DFT results

Compound; Symmetry; Case; Functional; Net moment [μB/atom]; lab value
orthorhombic Fe₃Ni₃Si₂; Pmmm; +2% biaxial strain in the (100) plane; DFT-LDA; 0.8; -
Mg2NiOF4; Cmc21; -; r²SCAN; 0.2; -
tetragonal Fe₄Co₃Pd; P4/mmm; on the lattice of Fe4Co3Ni; revPBE; 2.1; -
OsFe2Pt; P4/mmm; -; GGA-PBE; 0.0; -
monoclinic RbK₇Co₂O₆; C2/m; -; r²SCAN; 0.4; -
MnCoGe; P63/mmc; +2% biaxial strain in the (0001) plane, other dimensions held; DFT-LDA; 1.1; unstrained MnCoGe (Ni2In type, P63/mmc): saturation moment per atom = 0.92 μB (approximate)
NiAs-type manganese monoantimonide; -; spins ferromagnetic; AM05; 1.6; MnSb (P63/mmc): saturation moment per atom = 1.76 μB (extrapolated to 0 K)
orthorhombic VSnS₄; Cmmm; at 3 GPa; GGA-PBEsol; 0.2; -
K2MnVF8; P2/c; -; r²SCAN; 0.5; -
bcc elemental iron; -; -1.2% uniaxial strain along [001]; GGA-PBE; 2.1; unstrained Fe (Im-3m): saturation moment per atom = 2.2 μB (bulk)
triclinic SrFe₂P₄O₁₄; P-1; spins ferromagnetic; HSEsol; 0.5; -
orthorhombic Mn₂PtNi₅; Cmmm; +2% uniaxial strain along [100]; GGA-PBEsol; 1.2; -
SbVSe4; P-6m2; -; DFT-LDA; 0.1; -
cubic ZrVF₆; Fm-3m; -; PW91; 0.4; -
Mn4In3Al2O14; P321; -; PBE+U; 0.7; -
orthorhombic CrSBr (chromium sulfur bromide); Pmmn; spins ferromagnetic; DFT-LDA; 1.0; CrSBr (orthorhombic layered van der Waals, Pmmn): saturation moment per atom = 0.9167 μB (single crystal, in a saturating field, magnetization)